Computed values

According to DFT-r2SCAN, Pb4Al2AgZr8N4 (space group Pm, no. 6) has a K0 of 98 GPa. According to r2SCAN, against HSE06's band edges, interstitial H in Ge7S3 (space group P-3) has a donor CTL below the CB minimum of 0.22 eV, an acceptor energy level EA measured from the top of the valence band of 0.77 eV, a deepest defect energy level (above the VBM or below the CBM, whichever is closer) of 0.22 eV and a defect formation energy of interstitial hydrogen in the +1 charge state for EF at the top of the valence band of 0.79 eV. According to r2SCAN+rVV10, PbTlPt (space group P4/nmm, no. 129) has a magnetic moment of 0.0 μB/atom. At the DFT-r2SCAN level, Dy2O3 (space group R-3c, no. 167) shows a shear modulus of 67 GPa and a Young's modulus of elasticity of 176 GPa. As measured, Dy2O3 (Ia-3) has a Young's modulus of 186 GPa (powder, sonic resonance). As measured, Dy2O3 (Mn2O3 type, Ia-3) has a shear modulus of 64.4 GPa (polycrystal, 298 K, resonance). According to DFT-r2SCAN, TaNbS (space group P4/nmm) has a density ρ of 9.79 g cm⁻³, a formation energy with respect to competing phases of 9 meV atom⁻¹, a cohesive energy per atom of 6.55 eV per atom and a N(EF) of 0.64 per eV per atom. According to DFT-r2SCAN, Ti6NaO12 (space group C2/m, no. 12) (remark: the magnetic order is undecided) has a largest atom-resolved magnetic moment of 0.15 Bohr magnetons, a μ0M of 0.05 T, an unsigned degree of spin polarisation at EF of 94 % and an energy by which FM order is favored over the best competing order of 3 meV per magnetic atom. At the DFT-r2SCAN level, ordered K0.5Li0.5MnAs (space group P4/nmm, no. 129) shows a shear modulus of 26 GPa and a Young's modulus of elasticity of 62 GPa. According to r2SCAN+rVV10, La3Ca2Si3 (space group P63/mcm, no. 193) has a mean atomic volume of 29 Å^3/atom. At the r2SCAN+rVV10 level, HgZnSe2 (space group Pna21) shows a shear modulus of 20 GPa and a Young's modulus of elasticity of 53 GPa. According to DFT-r2SCAN, Pt11Ge6 (space group P-4m2, no. 115) has a density ρ of 14.63 g cm⁻³, a formation energy with respect to competing phases of 37 meV atom⁻¹, a cohesive energy per atom of 5.44 eV per atom and a N(EF) of 0.31 per eV per atom. According to DFT-r2SCAN, a (10-10) slab of PtNi (space group P63/mmc, no. 194) has a surface energy σ of 1.7 J/m². According to r2SCAN+rVV10, a (001) slab of MoSnO4F2 (space group P-1, no. 2) has an ionization potential (semilocal DFT) of 9.77 eV and a semi-local DFT electron affinity (EA) of 6.21 eV. According to DFT-r2SCAN, Nb28Ba7O43 (space group P2/m, no. 10) (remark: the magnetic order is undecided) has a largest atom-resolved magnetic moment of 0.38 Bohr magnetons, a μ0M of 0.00 T and an unsigned degree of spin polarisation at EF of 0.00 %. According to r2SCAN+rVV10, ordered InTe0.75Se0.25 (space group P2/c, no. 13) has a calculated electronic band gap of 0.0 eV. At the DFT-r2SCAN level, Ta2B (space group I4/mcm, no. 140) shows a shear modulus of 193 GPa and a Young's modulus of elasticity of 465 GPa. At the DFT-r2SCAN level, LiTaO2 (space group P-6m2) shows a calculated electronic band gap of 2.1 eV. At the r2SCAN+rVV10 level, a (001) slab of Zr2AlTe2 (space group I4/mmm, no. 139) shows a surface energy σ of 0.3 J/m². According to DFT-r2SCAN, ordered In0.25Al0.75Sb (space group P3m1, no. 156) has a ΔHf of -0.2 eV per atom. At the DFT-HSE06 level, ordered Sc0.125Al0.875N (space group Cm, no. 8) shows an electron Fermi-surface complexity factor calculated with the HSE06 hybrid functional of 1, a smallest principal electron effective mass (HSE06) of 0.31 m₀, a HSE06 electron effective mass along the heaviest direction of 0.32 m₀, a HSE06 minimum direct CB1–CB2 splitting near the CBM of 0.51 eV, an assured electron complexity factor (HSE06) of 1 and an assured DOS mass md* for electrons from HSE06 of 0.31 m₀. According to DFT-HSE06, Mn3Zn2O8 (space group P63mc, no. 186) (remark: the magnetic order is undecided) has a largest atom-resolved magnetic moment of 2.59 Bohr magnetons, a μ0M of 0.79 T and an energy by which FM order is favored over the best competing order of 0.0 meV per magnetic atom. At the DFT-r2SCAN level, ZrSrO3 (space group R-3, no. 148) shows a ΔHf of -3.5 eV per atom. In the lab, ZrSrO3 (Pnma) shows a formation enthalpy of -1778.2 kJ/mol (298 K). According to DFT-HSE06, LaB3O6 (space group R-3c) has a calculated electronic band gap of 7.2 eV. At the DFT-r2SCAN level, interstitial He in ScHf2Ti6N11 (space group C2/m) shows a He binding energy (one added atom) of -2.90 eV, a volume change on inserting one He atom of 35.0 Å3 and a M_tot(host cell + one He atom) − M_tot(host cell) of 0.00 Bohr magnetons. According to DFT-r2SCAN, a (110) slab of Ga6InNi8Nb (space group Pm-3m, no. 221) has an adsorption energy of the undissociated CH4 molecule with the r²SCAN meta-GGA of -0.30 eV.